{"formula": "Cs2GeP2", "sg": "Ibam", "xc": "PET-MAD-S 1.6 (machine-learned potential)", "volume [Å³ per atom]": 34.3}
{"formula": "BaCaCdO3", "sg": "Cmcm", "xc": "PBEsol", "mean electron mass [electron masses]": 0.46}
{"formula": "RbLiMgTe2", "sg": "I-4m2", "xc": "PET-OMAD-S (machine-learned potential)", "elastic constant C44 [GPa]": 7.03, "Poisson's ratio (Hill average)": 0.271, "longitudinal speed of sound in a polycrystal [km/s]": 2.877, "transverse speed of sound in a polycrystal [km/s]": 1.613, "elastic Debye temperature [K]": 170.2}
{"formula": "SrNbO3", "sg": "P4/mbm", "xc": "SevenNet-0 (machine-learned potential)", "volume [Å³ per atom]": 13.6, "observed": "SrNbO3 (Pnma): volume = 13.07 Å³/atom (diffraction)"}
{"formula": "LaSeCl", "sg": "F-43m", "xc": "PBEsol", "remark": "doubtful", "hole mass (harmonic mean over directions) [m_e]": 0.829}
{"formula": "Sc3PdN", "sg": "I4/mcm", "case": "constrained to the Sc3PdO lattice", "xc": "SCAN+rVV10", "density of states within about 0.2 eV of the Fermi level [states/eV per atom]": 0.946}
{"formula": "NbTi2MoB4", "sg": "Amm2", "case": "constrained to the NbW2MoB4 lattice", "xc": "r2SCAN+D3(BJ)", "computed band gap [eV]": 0.00}
{"formula": "yttrium pyrogermanate", "sg": "C2/m", "xc": "PBEsol", "volume [Å³ per atom]": 14.0, "observed": "Y2Ge2O7 (P43212): volume = 13.01 Å³/atom (295 K, diffraction)"}
{"formula": "Ti2Ru3Sn", "sg": "P-3m1", "xc": "HSE06", "volume [Å³ per atom]": 14.8}
{"formula": "MgMo4AlC2", "sg": "P-6m2", "xc": "PBEsol", "computed band gap [eV]": 0.00}
{"formula": "Hg4SSe2Te", "sg": "P-4m2", "case": "on the lattice of Cd4SSe2Te", "xc": "PBEsol", "remark": "without LO-TO splitting", "top optical phonon [cm⁻¹]": 233}
{"formula": "LiMgHgBi", "sg": "F-43m", "xc": "r2SCAN", "remark": "doubtful: the gap is so narrow that the bands may be inverted", "mean electron mass [electron masses]": 0.07}
{"formula": "SrCaAu2Zn", "sg": "Imm2", "xc": "HSE06", "volume [Å³ per atom]": 25.2}
{"formula": "Zr4CoAg", "sg": "P4/mmm", "xc": "SevenNet-l3i5 (machine-learned potential)", "lowest optical phonon at the zone centre (negative if imaginary) [cm⁻¹]": 44.87}
{"formula": "YMn2GeSi", "sg": "I4mm", "xc": "vdW-DF", "net moment [μB per atom]": 0.80}
{"formula": "LaPtSbO6", "sg": "P312", "xc": "HSE06", "computed smallest direct gap [eV]": 4.323}
{"formula": "HgMg2S2Se", "sg": "R3m", "xc": "MVS", "mean electron mass [electron masses]": 0.22}
{"formula": "LaZnSi", "sg": "Pmmm", "xc": "PBEsol", "lowest optical phonon at the zone centre (negative if imaginary) [cm⁻¹]": 101.3, "electron-phonon coupling constant λ": 0.563, "electrons' mean free path at 300 K [nm]": 3.630}
{"formula": "ZrNbSe4", "sg": "P2/m", "xc": "LDA", "volume [Å³ per atom]": 21.6}
{"formula": "Cd5Se2Te3", "sg": "R3m", "xc": "PET-MAD-S 1.6 (machine-learned potential)", "volume [Å³ per atom]": 32.6}
{"formula": "Ga3Al2N4P", "sg": "R3m", "xc": "PET-OMAD-S (machine-learned potential)", "lowest optical phonon at the zone centre (negative if imaginary) [cm⁻¹]": 71.50}
{"formula": "Cs2ZnCl3F2", "sg": "Amm2", "xc": "SevenNet-l3i5 (machine-learned potential)", "remark": "doubtful: the cell and its end members may not have kept one structure", "energy of mixing from Cs2ZnF5 and Cs2ZnCl5 in the P4/mmm structure [meV/atom]": -18.49}
{"formula": "PbBeSnTe3", "sg": "Imm2", "xc": "LDA", "computed band gap [eV]": 0.00}
{"formula": "magnesium metasilicate post-perovskite", "sg": "Cmcm", "case": "sheared by +3.38% between the [010] and [100] axes", "xc": "TM", "energy relative to the unstrained cell [meV/atom]": 2.746, "shear stress [GPa]": 3.160}